Simulation summary

We ran BEEF-vdW on HfZrVTe₆ (Cm) (remark: doubtful: it includes the strain energy of another functional's geometry) and found that its ΔHf is -0.62 eV per atom.
We ran SevenNet-l3i5 (machine-learned potential) on NiAgBi4 (P4/mmm) and found that its ΔHf is 0.03 eV per atom.
We ran DFT-PBEsol on Cs₂ZrClBr₅ (I4mm) and found that its ΔHf is -1.89 eV per atom.
We ran PBEsol+DMFT on NbSn (Pm-3m) and found that its max. long-lived d moment (PM state) is 0.159 Bohr magnetons, its largest instantaneous d-electron local moment is 1.787 Bohr magnetons and its quasiparticle mass renormalisation is 1.131.
When TiRhCu₂ (I4/mmm) is calculated with LDA (VWN), the N(E) within ~0.2 eV of EF is 0.414 states/eV per atom and the mean magnitude of the group velocity on the Fermi surface is 3.827 10⁵ m/s.
When Au₄AgGa (Cmmm) is calculated with GAM, the volume is 18.4 Å³/atom.
We ran MS-B86bl on Ca₃LaSe₄ (Cmmm) (remark: doubtful: it includes the strain energy of another functional's geometry) and found that its ΔHf is -1.99 eV per atom.
We ran DFT (r2SCAN) on Sr₂Zn₃Al₅ (P-4m2) and found that its volume is 21.0 Å³/atom.
We ran hybrid DFT (HSE06) on Rb₂CaMgSb₂ (P-4m2) (uniaxially strained by -0.5% along [001]) and found that its CBM effective mass is 0.17 m_e.
We ran MACE-MPA-0 (machine-learned potential) on Ti₅WV₄ (P4/mmm) (P = 4 GPa) and found that its volume is 14.4 Å³/atom.
We ran r2SCAN+rVV10 on Ta3RhFe2Al3 (P-62m) (remark: doubtful: the average over energy may be far from the value at the Fermi level itself, and can even change the other way) and found that its N(E) within ~0.2 eV of EF is 0.541 states/eV per atom.
When CoFe₅ (Amm2) (uniaxially strained by +1.6% along [100]) is calculated with DFT-PBEsol (remark: doubtful), the calculated energy band gap is 0.00 eV.
We ran PET-OMat-S (machine-learned potential) on Ba6Zn2AgIn3 (Immm) and found that its minimum optical phonon frequency ω_min at the Γ point (imaginary modes negative) is 26.95 cm-1.
Measurements on unstrained LaCoGe3 (tetragonal BaNiSn3 type, I4mm) find a = 4.351, c = 9.872 Å (300 K, powder X-ray diffraction). When LaCoGe₃ (I4mm) (+2% (001) biaxial strain) is calculated with DFT (r2SCAN), the a-axis length is 4.425 Å, the lattice constant c is 9.706 Å, the theoretical density is 7.264 g/cc, the average nearest-neighbor distance ⟨dNN⟩ is 2.509 Å, the minimum distance from Co to its nearest neighbors is 2.292 Å and the d_max from Co to its first coordination shell is 2.381 Å.
We ran MACE-MPA-0 (machine-learned potential) on ZrTaMo6 (Amm2) and found that its bulk elastic modulus is 269 GPa.
We ran AM05 on Ni₂CoSn (F-43m) (remark: doubtful: it includes the strain energy of another functional's geometry) and found that its ΔHf is -0.01 eV per atom.
We ran DFT (LDA) on TaPt₄S₆Se₄ (P3m1) and found that its N(E) within ~0.4 eV of EF is 0.227 states/eV per atom.
We ran DFT (r2SCAN) on Pb₃Sn₃S₄Se₂ (P3m1) (remark: doubtful: the gap is so narrow that the bands may be inverted) and found that its CBM effective mass is 0.27 m_e.
In the lab, unstrained BaCu2O2 (I41/amd) shows a volume of 16.48 Å³/atom (diffraction). We ran hybrid DFT (HSE06) on BaCu2O2 (I41/amd) (+3% uniaxial strain along [001]) and found that its volume is 16.7 Å³/atom.
When Bi2O2S (Pnnm) (at 4.5 GPa) is calculated with DFT (r2SCAN), the volume is 17.0 Å³/atom.
We ran DFT-PBEsol on KLiNb2S6 (R3) and found that its CBM effective mass is 1.10 m_e.
We ran rVV10 on C₂₂H₁₅Br₂O₆P (P1) and found that its ΔHf is -0.34 eV per atom.
We ran DFT (LDA) on BeZn2SeTe2 (Imm2) and found that its calculated energy band gap is 1.43 eV.
When NaLi₂WF₆ (R-3) is calculated with WC (remark: doubtful: a missing or small moment may come from starting with too little spin, or none), the ΔHf is -2.56 eV per atom.
We ran rSCAN on carbon ditelluride (Pbcn) (P = 1 GPa) and found that its CBM effective mass is 0.53 m_e.
We ran rVV10 on C₇H₄Cl₂O (P2₁) (+1.5% (001) biaxial strain) and found that its calculated smallest direct gap is 2.569 eV.
When BaIn₆Sn₂ (P4/mmm) is calculated with hybrid DFT (HSE06) (remark: without LO-TO splitting), the highest phonon wavenumber at q = 0 (without LO–TO splitting) is 139 cm-1.
When V₅RhCd₂ (P-4m2) is calculated with DFT-PBEsol, the reflectance (589 nm) is 61.67 %, the refractive index at 589 nm is 3.129, the optical constant k at λ = 589 nm is 3.950, the refractive index at 193 nm is 0.991 and the optical constant k at λ = 193 nm is 2.016.
We ran BEEF-vdW on MnPd₃Ni₄ (Immm) and found that its N(E) within ~0.2 eV of EF is 1.143 states/eV per atom, its spin polarisation near the Fermi level is -73.02 % and its largest atomic spin magnetic moment is 3.834 Bohr magnetons.
When ordered Cs₁.₅Rb₁.₅Bi (P3m1) is calculated with PET-OMAD-S (machine-learned potential), the bulk elastic modulus is 9 GPa.
When MgPd₆In (P4/mmm) is calculated with rev-vdW-DF2, the ΔHf is -0.42 eV per atom.
We ran DFT-PBEsol on Y₂CrAlO₆ (P4/mmm) (remark: not the ground state) and found that its shear modulus (VRH average) is 119.5 GPa, its E_VRH is 301.9 GPa, its C11 is 368.6 GPa, its C12 is 168.5 GPa, its C13 is 100.6 GPa and its C33 is 437.5 GPa.